Computed values

| Formula | Space group | System | Functional | Remark | Result | lab value |
|---|---|---|---|---|---|---|
| Fe3Pt2Pd3Cu4 | P2/m | - | PET-OMat-S (machine-learned potential) | not the ground state | Voigt–Reuss–Hill shear modulus 54.92 GPa; E_VRH 147.3 GPa | - |
| HgBeS2 | #123 | - | PET-OMAD-S (machine-learned potential) | - | Voigt–Reuss–Hill shear modulus 37.73 GPa; E_VRH 99.61 GPa; second-order elastic constant C11 144.1 GPa; second-order elastic constant C12 64.75 GPa; second-order elastic constant C13 66.09 GPa; second-order elastic constant C33 148.9 GPa | - |
| ThNiSn | #216 | - | SevenNet-l3i5 (machine-learned potential) | - | Voigt–Reuss–Hill shear modulus 34.51 GPa; E_VRH 94.55 GPa; second-order elastic constant C11 208.4 GPa; second-order elastic constant C12 77.22 GPa; second-order elastic constant C44 21.79 GPa; VRH Poisson's ratio 0.370 | - |
| WPtSi | Pnma | - | PET-OMAD-S (machine-learned potential) | - | Voigt–Reuss–Hill shear modulus 77.19 GPa; E_VRH 209.8 GPa | - |
| sphalerite (ZnS) | - | - | PBE | - | Voigt–Reuss–Hill shear modulus 23.13 GPa; E_VRH 61.27 GPa; second-order elastic constant C44 32.39 GPa; S-wave velocity of the polycrystalline material 2.422 km/s; Debye temperature (elastic) 295.1 K | shear modulus = 31.8 GPa (β, polycrystal), Young's modulus = 75 GPa (zincblende), C44 = 44.3 GPa (zincblende, single crystal, 298 K), transverse speed of sound = 2.776 km/s (295 K, Voigt-Reuss-Hill average of measured elastic constants), Debye temperature = 340 K (β (cubic), single crystal) |
| chalcopyrite MgSiAs2 | #122 | - | PBEsol | - | Voigt–Reuss–Hill shear modulus 27.00 GPa; E_VRH 70.81 GPa; second-order elastic constant C11 99.37 GPa; second-order elastic constant C12 45.87 GPa; second-order elastic constant C13 53.17 GPa | - |
| wurtzite Si0.5Ge0.5 | #186 | - | Tersoff (force field) | - | Voigt–Reuss–Hill shear modulus 56.95 GPa; E_VRH 140.0 GPa; relative energy E_rel (reference: Imm2 structure) 2.63 meV atom⁻¹; VRH Poisson's ratio 0.230; empirically estimated Vickers hardness 8.599 GPa; polycrystalline longitudinal elastic wave velocity v_l 6.424 km/s | - |
| ordered In0.5Ga0.5P0.5Sb0.5 | #25 | - | PBE | - | Voigt–Reuss–Hill shear modulus 28.72 GPa; E_VRH 72.42 GPa; VRH Poisson's ratio 0.261; empirically estimated Vickers hardness 4.337 GPa; polycrystalline longitudinal elastic wave velocity v_l 4.221 km/s; S-wave velocity of the polycrystalline material 2.401 km/s | - |
| BiPTe2 | #156 | lattice parameters set to BiAsTe2 values | MACE-MPA-0+D3(BJ) (machine-learned potential) | - | Voigt–Reuss–Hill shear modulus 14.72 GPa; E_VRH 38.86 GPa; second-order elastic constant C11 62.11 GPa; second-order elastic constant C12 25.43 GPa; second-order elastic constant C13 28.39 GPa; second-order elastic constant C33 40.88 GPa | - |
| PbSi2CGe2 | Imm2 | - | MACE-MPA-0 (machine-learned potential) | - | Voigt–Reuss–Hill shear modulus 16.60 GPa; E_VRH 43.98 GPa | - |
| ordered CdSe0.5Te0.5 | #115 | - | bond-order (force field) | - | Voigt–Reuss–Hill shear modulus 18.79 GPa; E_VRH 49.28 GPa; relative energy E_rel (reference: R3m structure) -8.98 meV atom⁻¹ | - |
| NiAg2O4 | #88 | - | PET-OMAD-S (machine-learned potential) | - | Voigt–Reuss–Hill shear modulus 34.93 GPa; E_VRH 95.73 GPa; second-order elastic constant C11 236.2 GPa; second-order elastic constant C12 87.81 GPa; second-order elastic constant C13 80.61 GPa; second-order elastic constant C33 159.1 GPa | - |
| ordered Sn0.5Si0.5O2 | #5 | - | SevenNet-l3i5 (machine-learned potential) | - | Voigt–Reuss–Hill shear modulus 15.50 GPa; E_VRH 38.36 GPa; VRH Poisson's ratio 0.237; polycrystalline longitudinal elastic wave velocity v_l 3.781 km/s; S-wave velocity of the polycrystalline material 2.218 km/s; Debye temperature (elastic) 276.7 K | - |
| ordered RuGe0.25Si0.75 | #146 | - | PET-OMat-S (machine-learned potential) | - | Voigt–Reuss–Hill shear modulus 83.29 GPa; E_VRH 217.6 GPa; second-order elastic constant C11 321.6 GPa; second-order elastic constant C12 133.6 GPa; second-order elastic constant C13 110.4 GPa; second-order elastic constant C33 334.2 GPa | - |
| Mg2NbGeO6 | #146 | - | MACE-MPA-0 (machine-learned potential) | - | Voigt–Reuss–Hill shear modulus 66.38 GPa; E_VRH 171.0 GPa; second-order elastic constant C11 249.0 GPa; second-order elastic constant C12 107.2 GPa; second-order elastic constant C13 82.84 GPa; second-order elastic constant C33 185.7 GPa | - |
| ordered Ba0.5Sr0.5RuO3 | #123 | - | SevenNet-0 (machine-learned potential) | - | Voigt–Reuss–Hill shear modulus 51.86 GPa; E_VRH 138.7 GPa; second-order elastic constant C11 191.8 GPa; second-order elastic constant C12 118.5 GPa; second-order elastic constant C13 113.8 GPa; second-order elastic constant C33 199.3 GPa | - |
| CuCrAsI | #160 | - | PET-OMat-S (machine-learned potential) | - | Voigt–Reuss–Hill shear modulus 17.64 GPa; E_VRH 47.45 GPa; second-order elastic constant C11 74.67 GPa; second-order elastic constant C12 33.72 GPa; second-order elastic constant C13 42.81 GPa; second-order elastic constant C33 70.65 GPa | - |
| InBr | #63 | - | PBE | - | Voigt–Reuss–Hill shear modulus 4.38 GPa; E_VRH 11.78 GPa | - |
| In4B4As3P5 | #25 | - | PET-MAD-S 1.6 (machine-learned potential) | - | Voigt–Reuss–Hill shear modulus 50.34 GPa; E_VRH 128.0 GPa; VRH Poisson's ratio 0.272; empirically estimated Vickers hardness 7.601 GPa; polycrystalline longitudinal elastic wave velocity v_l 5.723 km/s; S-wave velocity of the polycrystalline material 3.204 km/s | - |
| SnHfN2 | #46 | - | PET-OMAD-S (machine-learned potential) | - | Voigt–Reuss–Hill shear modulus 28.51 GPa; E_VRH 76.82 GPa; VRH Poisson's ratio 0.347; polycrystalline longitudinal elastic wave velocity v_l 3.873 km/s; S-wave velocity of the polycrystalline material 1.873 km/s; Debye temperature (elastic) 245.6 K | - |
| Pd2Si | Pnnm | - | PET-MAD-S 1.6 (machine-learned potential) | - | Voigt–Reuss–Hill shear modulus 33.32 GPa; E_VRH 92.14 GPa; VRH Poisson's ratio 0.383; polycrystalline longitudinal elastic wave velocity v_l 4.420 km/s; S-wave velocity of the polycrystalline material 1.925 km/s; Debye temperature (elastic) 263.4 K | Pd2Si (P-62m): Debye temperature = 337 K (calorimetric, low-temperature specific heat) |
| VSiC2 | P63mc | - | SevenNet-l3i5 (machine-learned potential) | - | Voigt–Reuss–Hill shear modulus 65.62 GPa; E_VRH 180.0 GPa; second-order elastic constant C11 354.7 GPa; second-order elastic constant C12 169.3 GPa; second-order elastic constant C13 184.0 GPa; second-order elastic constant C33 322.9 GPa | - |
| La2Au2GeIn | #156 | - | PET-MAD-S 1.6 (machine-learned potential) | - | Voigt–Reuss–Hill shear modulus 24.26 GPa; E_VRH 65.49 GPa; second-order elastic constant C11 115.5 GPa; second-order elastic constant C12 76.06 GPa; second-order elastic constant C13 58.53 GPa; second-order elastic constant C33 72.34 GPa | - |
| In5NP4 | #160 | - | GFN1-xTB (tight binding) | - | Voigt–Reuss–Hill shear modulus 24.08 GPa; E_VRH 64.39 GPa; second-order elastic constant C11 103.5 GPa; second-order elastic constant C12 49.60 GPa; second-order elastic constant C13 43.96 GPa; second-order elastic constant C33 110.1 GPa | - |
| Al2AsSb | P3m1 | - | PBE | - | Voigt–Reuss–Hill shear modulus 32.34 GPa; E_VRH 81.47 GPa; second-order elastic constant C11 103.0 GPa; second-order elastic constant C12 36.72 GPa; second-order elastic constant C13 26.82 GPa | - |
| B3 BeS | - | - | PBEsol | - | Voigt–Reuss–Hill shear modulus 66.08 GPa; E_VRH 161.5 GPa; second-order elastic constant C11 159.8 GPa; second-order elastic constant C12 65.49 GPa; second-order elastic constant C44 82.81 GPa | - |
| BaHfPt2 | #38 | - | PET-OMAD-S (machine-learned potential) | - | Voigt–Reuss–Hill shear modulus 14.55 GPa; E_VRH 40.72 GPa; VRH Poisson's ratio 0.399; polycrystalline longitudinal elastic wave velocity v_l 2.724 km/s; S-wave velocity of the polycrystalline material 1.116 km/s; Debye temperature (elastic) 128.5 K | - |
| NbV2Si6 | #12 | - | PET-MAD-S 1.6 (machine-learned potential) | - | Voigt–Reuss–Hill shear modulus 139.4 GPa; E_VRH 327.0 GPa | - |
| PdPtNi2 | Cmmm | - | EAM (force field) | - | Voigt–Reuss–Hill shear modulus 56.15 GPa; E_VRH 153.9 GPa; VRH Poisson's ratio 0.371; polycrystalline longitudinal elastic wave velocity v_l 4.476 km/s; S-wave velocity of the polycrystalline material 2.029 km/s; Debye temperature (elastic) 291.6 K | - |
| La3Pb7 | Cmmm | - | PET-MAD-S 1.6 (machine-learned potential) | - | Voigt–Reuss–Hill shear modulus 15.41 GPa; E_VRH 40.76 GPa; VRH Poisson's ratio 0.323; polycrystalline longitudinal elastic wave velocity v_l 2.425 km/s; S-wave velocity of the polycrystalline material 1.240 km/s; Debye temperature (elastic) 131.8 K | - |
| ordered Si0.1Ge0.9 | #44 | - | GFN1-xTB (tight binding) | - | Voigt–Reuss–Hill shear modulus 34.75 GPa; E_VRH 89.25 GPa; VRH Poisson's ratio 0.284; empirically estimated Vickers hardness 5.248 GPa; polycrystalline longitudinal elastic wave velocity v_l 4.954 km/s; S-wave velocity of the polycrystalline material 2.721 km/s | - |
| TaRuIrCo | #47 | - | PET-OMat-S (machine-learned potential) | - | Voigt–Reuss–Hill shear modulus 142.4 GPa; E_VRH 362.3 GPa; VRH Poisson's ratio 0.272; polycrystalline longitudinal elastic wave velocity v_l 5.370 km/s; S-wave velocity of the polycrystalline material 3.005 km/s; Debye temperature (elastic) 412.9 K | - |